[LDA] rutile F2Mg: ΔEf = -3.78 eV/atom; vs measured: formation enthalpy -263.5 kcal/mol (single crystal, 298 K)
[vdW-DF-cx] Cs [Fm-3m]: atomic volume = 110.6 A^3/atom; vs measured: Cs (Im-3m): volume 111.66 Å³/atom (78 K, diffraction)
[r2SCAN+U] ZnCr2O4 [Fd-3m]: atomic volume = 10.3 A^3/atom; vs measured: volume 10.32 Å³/atom (298 K, diffraction)
[r2SCAN-L] argyrodite Ag8GeS6: atomic volume = 20.5 A^3/atom; vs measured: volume 19.99 Å³/atom (diffraction)
[HSE] zircon-type O4PY, geometry optimized with r2SCAN: computed VBM–CBM gap = 7.83 eV; vs measured: optical gap 8.55 eV (powder, 7 K, exciton peak in VUV luminescence excitation spectrum)
[BLYP] L12 AuCu3: K0 = 113 GPa; vs measured: bulk modulus 152 GPa
[revPBE+D3] Cu2MgSiS4 [Pmn21]: ΔEf = -0.71 eV/atom
[MS2] Cl4OW [I4]: atomic volume = 26.6 A^3/atom; vs measured: volume 23.94 Å³/atom (diffraction)
[MS2] NdGaO3 [Pnma]: lattice parameter a = 5.516 Å, unit-cell parameter b = 7.723 Å, cell length c = 5.413 Å; vs measured: a = 3.841 Å (perovskite, pseudocubic lattice parameter, on the paper's own axes)
[GGA-PBE] CsNO3 [P31]: atomic volume = 19.1 A^3/atom; vs measured: volume 17.70 Å³/atom (diffraction)
[r2SCAN+D3] ZnMoO4 [P-1] (remark: D3 may have made this false): electronic dielectric constant = 3.58
[GGA-PBEsol] KSbSe2 [P-1]: computed min. direct gap = 1.34 eV
[r²SCAN] chalcopyrite CuGaS2: K0 = 86 GPa; vs measured: bulk modulus 97 GPa (chalcopyrite)
[r2SCANh] inverse Heusler CoFe2Ga: atomic volume = 12.0 A^3/atom; vs measured: CoFe2Ga (Fm-3m): volume 11.99 Å³/atom (diffraction)
[PBE0] 3R-AlCuO2: total (electronic + ionic) dielectric constant = 8.4; vs measured: static permittivity 9.3 (single crystal, in the basal plane, infrared reflectance and fringe fit)
[BEEF-vdW] B3HLiNaO8Si [P21/c]: elastic stiffness c33 = 129 GPa, elastic stiffness c44 = 30.8 GPa, elastic stiffness c66 = 28.2 GPa
[PET-OMat, harmonic, on a structure that the potential relaxed and DFT didn't] cryolite-type F6K3Y [P21/c] (remark: without LO-TO splitting): maximum zone-center phonon frequency (no LO-TO splitting) = 445 cm^-1
[RPA] rhombohedral B4C, geometry optimized with r2SCAN: K0 = 234 GPa; vs measured: bulk modulus 254 GPa (rhombohedral, 298 K)
[BEEF-vdW] trippkeite As2CuO4 (remark: without LO-TO splitting): maximum zone-center phonon frequency (no LO-TO splitting) = 716 cm^-1; vs measured: highest zone-centre phonon 810 cm⁻¹ (micro-Raman)
[HSE] bcc Nb: K0 = 182 GPa; vs measured: bulk modulus 170 GPa
[rev-vdW-DF2] Cl3CsIn [I4/m]: ΔEf = -1.64 eV/atom
[HSEsol] As2In2Sr [P63/mmc]: computed VBM–CBM gap = 0.25 eV
[GLLB-SC] rock salt BaO, geometry optimized with r2SCAN: computed VBM–CBM gap = 4.62 eV; vs measured: band gap 3.8 eV (cubic, 300 K)
[rev-vdW-DF2] MnGeAs2 [I-42d]: ΔEf = 0.04 eV/atom
[optB86b-vdW, Reuss's bound, as under hydrostatic pressure] 1T-VSe2 [P-3m1]: K0 = 35 GPa; vs measured: bulk modulus 46.5 GPa (1T trigonal, 300 K, high-pressure powder x-ray diffraction)
[LDA] diamond cubic Si [Fd-3m] (remark: without LO-TO splitting): maximum zone-center phonon frequency (no LO-TO splitting) = 514 cm^-1; vs measured: highest zone-centre phonon 520 cm⁻¹ (Raman scattering)
[BLYP] AlC2Ti3 [P63/mmc] (remark: the same as without the splitting, since it is a metal in BLYP): NAC-corrected ω_max at Γ = 628 cm^-1
[r2SCAN+rVV10 with independent particles and HSE06's gap, where absorption reaches 1 per μm] Br5Pb2Rb [I4/mcm], geometry from r2SCAN plus rVV10 nonlocal correlation (remark: by direct transitions alone, 0.30 eV above the indirect gap): computed Eg^opt = 4.12 eV; vs measured: optical gap 3.42 eV (polarized optical absorption edge)
[MS2] brunogeierite (Fe2GeO4): atomic volume = 9.5 A^3/atom; vs measured: volume 10.63 Å³/atom (diffraction)
[r2SCAN with spin-orbit coupling, by independent particles and with the shift to HSE06's gap, at 589 nm] 2H-S2Sn [P-3m1], geometry from r2SCAN plus rVV10 nonlocal correlation: RI = 2.83, Δn = 0.108; vs measured: refractive index 2.72 (CdI2 type, single crystal, at 2100 nm, in the basal plane, 300 K, reflectivity), size of the birefringence 0.69 (CdI2 type, single crystal, at 690 nm)
[r2SCANh] monoclinic NaS2Sb [C2/c]: atomic volume = 24.4 A^3/atom; vs measured: NaS2Sb (P-1): volume 23.95 Å³/atom (diffraction)
[GGA-PBE] Ga3Ge2O10Pr3S3 [P-62c]: atomic volume = 16.0 A^3/atom